As₂BaTc₂ (space group Amm2, no. 38) by r2SCAN+rVV10 (remark: the magnetic order is undecided) => max. atomic moment 0.45 μ_B, saturation magnetization 0.00 T, absolute spin polarisation at the Fermi level 0.0 %, E(lowest non-FM order) − E(FM) -1.4 meV per magnetic atom
AgS₃Ta (space group Cmcm, no. 63) by r2SCAN => formation enthalpy -0.80 eV per atom
Ir₆Mg (space group R3̄, no. 148) by r2SCAN => formation enthalpy -0.10 eV per atom
Mn2ZnAs2 (space group Cm) by r2SCAN (remark: or more) => largest principal effective mass of holes 50 m₀
InNiY (space group P6̄2m, no. 189) by r2SCAN => net magnetization 0.00 μ_B/atom
γ-GaSe (space group R3m), start: r²SCAN by G0W0 from r2SCAN => minimum over k of Ec(k) − Ev(k) in r2SCAN-based G0W0 2.10 eV, energy of the minimum direct gap above Eg in r²SCAN-based G₀W₀ 0.00 eV [lab value: band gap 2.0 eV]
NiBe (space group Pm-3m) by r2SCAN => calculated density 6.48 g cm⁻³, cohesion energy 4.69 eV per atom, electronic DOS g(EF) 0.535 per eV per atom [lab value: density 6.252 g/cm³ (X-ray density)]
Cl₂IIr (space group C2/m, no. 12) by HSE06 => theoretical minimum direct band gap 2.55 eV